{"formula": "MnPt3", "sg": "P63/mmc, No. 194", "expt.": "MnPt3 (Pm-3m): volume 14.80 Å³/atom (diffraction)", "xc": "r²SCAN", "cell volume per atom [Å³/atom]": 15.0}
{"formula": "Au2AsPO8", "sg": "C2", "xc": "N12", "remark": "doubtful: it relaxed to a cell whose proportions differ from the given one's by over 8%", "cell volume per atom [Å³/atom]": 15.6}
{"formula": "HfPdGa2", "sg": "Pnma, No. 62", "xc": "GGA-PBEsol", "cell volume per atom [Å³/atom]": 16.1}
{"formula": "NbW4Mo", "sg": "Cmm2, No. 35", "xc": "r²SCAN", "cell volume per atom [Å³/atom]": 16.1}
{"formula": "Zr4AgZn", "sg": "P4/mmm", "xc": "r2SCAN+D3(BJ)-ATM", "cell volume per atom [Å³/atom]": 20.6}
{"formula": "Ti3Ir2Pt", "sg": "P4/mmm, No. 123", "xc": "r²SCAN", "cell volume per atom [Å³/atom]": 15.1}
{"formula": "Pd2Au3Sn2", "sg": "C2/m", "xc": "GGA-PBEsol", "cell volume per atom [Å³/atom]": 17.8}
{"formula": "Ba2CuAg3O4", "sg": "C2/m, No. 12", "xc": "SevenNet-0 (machine-learned potential)", "cell volume per atom [Å³/atom]": 19.0}
{"formula": "Sr4Rh2Au2CN", "sg": "I4/mmm, No. 139", "xc": "r²SCAN", "cell volume per atom [Å³/atom]": 22.4}
{"formula": "rock-salt InSe", "sg": "Fm-3m", "xc": "GGA-PBEsol", "cell volume per atom [Å³/atom]": 24.4}
{"formula": "CeCd3", "sg": "I4/mmm", "xc": "GGA-PBEsol", "cell volume per atom [Å³/atom]": 22.9}
{"formula": "WMo2SSe5", "sg": "Cm, No. 8", "xc": "r2SCAN+D3(BJ)", "cell volume per atom [Å³/atom]": 20.1}
{"formula": "β-Co2P2O7", "expt.": "volume 11.36 Å³/atom (298 K, diffraction)", "xc": "CHGNet 0.3.0 (machine-learned potential)", "cell volume per atom [Å³/atom]": 11.1}
{"formula": "Pu2AsP", "sg": "P4/mmm, No. 123", "xc": "GGA-PBEsol", "cell volume per atom [Å³/atom]": 22.8}
{"formula": "Hf3NbCN2", "sg": "I4mm, No. 107", "xc": "MACE-MPA-0 (machine-learned potential)", "cell volume per atom [Å³/atom]": 13.2}
{"formula": "Ce2SO3", "sg": "Pn-3m, No. 224", "xc": "HSE", "cell volume per atom [Å³/atom]": 15.7}
{"formula": "MgCd2CuO4", "sg": "Cmmm, No. 65", "xc": "r²SCAN", "cell volume per atom [Å³/atom]": 11.8}
{"formula": "InNO2", "sg": "P3121, No. 152", "xc": "GGA-PBEsol", "cell volume per atom [Å³/atom]": 14.8}
{"formula": "Mg2AgAlS4", "sg": "I-42m, No. 121", "xc": "HSE", "cell volume per atom [Å³/atom]": 22.1}
{"formula": "Sn2ZnO3", "sg": "Pmmn, No. 59", "xc": "DFT-LDA", "cell volume per atom [Å³/atom]": 16.7}
{"formula": "full-Heusler HfNi2Sn", "sg": "Fm-3m, No. 225", "expt.": "volume 15.19 Å³/atom (diffraction)", "xc": "r²SCAN", "cell volume per atom [Å³/atom]": 15.1}
{"formula": "Na2PtSe2", "sg": "Cmc21, No. 36", "xc": "DFT-LDA", "cell volume per atom [Å³/atom]": 21.1}
{"formula": "Rh3NiB2", "sg": "C2/m, No. 12", "xc": "GGA-PBEsol", "cell volume per atom [Å³/atom]": 11.1}
{"formula": "Nb3Te2", "sg": "Fmmm, No. 69", "xc": "r2SCAN+D3(BJ)", "cell volume per atom [Å³/atom]": 22.2}